{"compound": "Cr2MoO9", "space_group": "No. 65", "system": "in the W2MoO9 lattice", "method": "DFT-PBE", "density of states within about 0.4 eV of the Fermi level [states/eV per atom]": 0.426, "spin polarisation near the Fermi level [%]": -27.67, "largest spin moment on one atom [μB]": 0.238}
{"compound": "ordered Sc0.5In0.5N", "space_group": "No. 166", "method": "DFT (LDA)", "volume [Å³/atom]": 11.6}
{"compound": "CoAgCu2", "space_group": "No. 25", "system": "uniaxial strain ∥ [001]: -0.8%", "method": "DFT-PBEsol", "lattice constant a [Å]": 2.567, "lattice constant b [Å]": 4.244, "lattice constant c [Å]": 4.596, "density [g/cm³]": 9.747, "mean distance to the nearest neighbour [Å]": 2.528, "shortest distance from Co to its first shell of neighbours [Å]": 2.548}
{"compound": "w-BN", "space_group": "P63mc", "system": "+1.5% uniaxial strain along [11-20]", "measured": "unstrained BN (hexagonal, P63/mmc): band gap = 6.4 eV (approximate)", "method": "non-SCC DFTB (tight binding)", "theoretical band gap [eV]": 8.48}
{"compound": "tetragonal calcium titanium trioxide", "system": "in the SrTiO3 lattice", "method": "DFT (LDA)", "highest zone-centre vibration of the computed cell [cm⁻¹]": 790.2}
{"compound": "ScIn3O6", "space_group": "No. 8", "system": "in the ScGa3O6 lattice", "method": "PW91", "mean electron effective mass [m_e]": 0.25}
{"compound": "CuVOTe", "space_group": "P4/nmm", "method": "DFT-PBEsol", "lattice constant a [Å]": 3.589, "lattice constant c [Å]": 9.418, "density [g/cm³]": 7.066, "mean distance to the nearest neighbour [Å]": 2.308, "shortest distance from Te to its first shell of neighbours [Å]": 2.656, "longest distance from Te to its first shell of neighbours [Å]": 2.656}
{"compound": "IrAgCuIn", "space_group": "No. 47", "system": "under biaxial strain of -2.25% in the (001) plane", "method": "DFT-PBEsol", "volume [Å³/atom]": 15.0}
{"compound": "Li3Te4TaO12", "space_group": "P1", "system": "-0.75% biaxial strain in the (001) plane", "method": "HSE06@PBE", "theoretical band gap [eV]": 4.27}
{"compound": "ReCl6", "space_group": "R-3", "method": "r²SCAN+rVV10", "volume [Å³/atom]": 23.6}
{"compound": "ordered Ga0.25Al0.75N", "space_group": "No. 9", "method": "DFT-PBEsol", "remark": "doubtful", "mean electron effective mass [m_e]": 0.38}
{"compound": "NaBr2F", "space_group": "No. 123", "method": "PW91", "remark": "doubtful: the gap is so narrow that the bands may be inverted", "mean electron effective mass [m_e]": 0.32}
{"compound": "PtSSe", "system": "isolated sheet, biaxially strained in plane by +4.8%", "method": "DFT-PBEsol", "mean distance to the nearest neighbour [Å]": 2.451, "height between the outermost atoms [Å]": 2.490, "shortest distance from Se to its first shell of neighbours [Å]": 2.511, "longest distance from Se to its first shell of neighbours [Å]": 2.554}
{"compound": "ordered Ge2.5Si0.5N4", "space_group": "No. 6", "method": "DFT-PBEsol", "volume [Å³/atom]": 12.2}
{"compound": "yttrium(III) fluoride", "space_group": "No. 62", "system": "under biaxial strain of +3% in the (001) plane", "method": "PET-OMAD-S (machine-learned potential)", "energy relative to the unstrained cell [meV/atom]": 12.12, "mean in-plane stress, positive in tension [GPa]": 5.452}
{"compound": "delafossite copper scandium oxide", "space_group": "No. 166", "measured": "optical gap = 3.88 eV (3-layer polytype, powder, UV-vis absorption spectra)", "method": "DFT-r2SCAN", "theoretical band gap [eV]": 2.51}